DFT results

[r2SCAN+rVV10] orthorhombic perovskite NdLuO3: E_f = -3.8 eV atom⁻¹
[DFT-r2SCAN] Y7In3N2 (Cmmm), (010) face: DFT-r2SCAN adsorption energy of atomic oxygen = -1.699 eV
[RPBE] Pd4ZnIn3 (P4/mmm) (remark: +0.08 eV on another face): ΔE_H (RPBE) = -0.17 eV
[r2SCAN+rVV10] A15 Nb3Te: cell volume per atom = 18 A^3/atom
[r2SCANh] chalcopyrite CuInS2: cell volume per atom = 21 A^3/atom [lab value: volume = 21.04 Å³/atom (diffraction)]
[r2SCAN+U] BaEr2CoO5 (Immm), neutral O vacancy, O-rich: energy of formation = 5.2 eV
[DFT-r2SCAN] Pd5Se8 (P-1): bulk modulus = 19 GPa
[DFT-r2SCAN] Mg6SeS5 (C2/m): E_f = -1.6 eV atom⁻¹
[r2SCAN+rVV10, against HSE06's band edges] Cd5TeSe4 (P3m1), interstitial Si: donor ionisation energy (E_C − E_D) = 0.38 eV, ionisation energy of the defect's deepest level with respect to the closer band edge = 0.38 eV
[DFT-r2SCAN] Ga2Al4O9 (P-3c1), (11-22) face: E_surf = 1.9 J/m²
[BEEF-vdW, on RPBE's structures] LaPt5Ge2 (I4/mmm), (001) surface, slab: large: BEEF-vdW adsorption energy of CO = -0.07 eV
[r2SCAN+rVV10] MgHgCd2Se4 (I-42m): cell volume per atom = 28 A^3/atom